At the PET-OMAD-S (machine-learned potential) level, LaIrAl [Pnma] shows a ΔHf of -0.8 eV atom⁻¹. According to PBEsol, zinc at the nickel position (site 1 of 3) in MgNi₂O₄ [C2/m, monoclinic] (1 out of 8) (remark: doubtful: the average over energy may be far from the value at the Fermi level itself, and can even change the other way) has a mean density of states in a window of roughly ±0.4 eV centred on EF of 0.364 states/eV per atom. At the PBEsol level, Sc₃FeGa₃Sn₂ [P6̄2m, hexagonal] shows a lowest q = 0 optical phonon frequency ν_opt (minus sign if imaginary) of 102.6 cm⁻¹. At the GW (G₀W₀@r2SCAN) level, yttrium at the strontium position in SrSc₂TiO₆ [Pmn2₁, orthorhombic] (1 out of 4) shows a calculated max. energy gap near EF of 3.272 eV and a calculated electronic gap between occupied and empty levels of 1.827 eV. According to PET-OMat-S (machine-learned potential), a neutral aluminum vacancy (site 1 of 4) in ScAlN₂ [Pm, monoclinic] (32-atom cell, chemical potentials of the pure elements) has a defect formation energy of 8.4 eV. At the rVV10 level, a two-dimensional crystal of HfSn₂S₃Se₃ [R3, rhombohedral] (2 monolayers) (remark: doubtful) shows an E_vac − E_VBM of 6.0 eV. At the r2SCAN+rVV10 level, the (0001) face of Pt₇Pd₂ [P3̄1m, trigonal] (thickness t = 13.5 Å) shows a mean density of states in a window of roughly ±0.2 eV centred on EF of 1.942 states/eV per atom. At the PBEsol level, a film with its surfaces parallel to the (101) planes of V₆Ga₂C (thickness ≈ 9 Å, indices referred to the ordered cell, W substituted for the outermost V) shows a calculated bandgap of 0.0 eV. At the r2SCAN level, ZrGeO₄ [I4₁/a, tetragonal] shows a volume per atom of 11 A^3/atom. When ZrGeO4 (I41/a) is measured, the volume is 10.41 Å³/atom (diffraction). At the HSE06 level, a neutral nickel-on-antimony antisite (4-fold site) in Ca₂MgNi₄Sb₃ [P4̄m2, tetragonal] (supercell size: 30 atoms) shows a mean density of states in a window of roughly ±0.4 eV centred on EF of 0.436 states/eV per atom. According to r2SCAN, germanium at the antimony position in Ga₂AlPSb₂ [Cm, monoclinic] (1 out of 10) (remark: doubtful) has an energy of substitution of 0.7 eV. According to PET-OMat-S (machine-learned potential), NiGaSi₂O₆ [R3, rhombohedral] has a volume per atom of 9 A^3/atom. At the PET-OMat-S (machine-learned potential) level, Sc₄Zn [I4/mmm, tetragonal] shows an arithmetic mean of the Voigt and Reuss shear moduli of 28.10 GPa, a VRH Young's modulus of 72.16 GPa, an elastic constant C11 of 87.32 GPa, an elastic constant C12 of 35.43 GPa, an elastic constant C13 of 46.30 GPa and an elastic constant C33 of 71.19 GPa. According to N12, Sc₃CoAu₂ [P4/mmm, tetragonal] has a mean density of states in a window of roughly ±0.4 eV centred on EF of 0.826 states/eV per atom, a spin polarisation in the vicinity of the Fermi level of 1.66 % and a largest local spin magnetic moment μ_spin of 0.592 μ_B. According to PBEsol, Hf₃Cu₄Ge₂ [P6̄2m, hexagonal] has a mean density of states in a window of roughly ±0.4 eV centred on EF of 0.334 states/eV per atom. At the MS1 level, a neutral Hf vacancy (next to 6 Hf, 3 Nb and 3 Ti) in Hf2Ti3Nb3C4 [P3m1] (48-atom cell, from the pure elements) (remark: doubtful: it includes the strain energy of another functional's geometry) shows a defect formation energy of 2.5 eV.